Computed values

[HSE06] KInTe2 in R-3m: computed least direct gap = 1.33 eV, computed band gap with spin-orbit coupling = 0.79 eV
[r²SCAN+rVV10] orthorhombic BeSr₂As₂ in Pmmn: density = 4.40 g/cm³, energy above competing phases = 30 meV/atom, cohesive energy = 3.87 eV/atom
[HSE06] orthorhombic copper germanium selenide: computed band gap = 0.09 eV [experiment: band gap = 0.8 eV (thermal gap)]
[r²SCAN+U] V2O5 in P41: volume = 14.2 Å³ per atom [experiment: V2O5 (Pmmn): volume = 12.80 Å³/atom (292 K, diffraction)]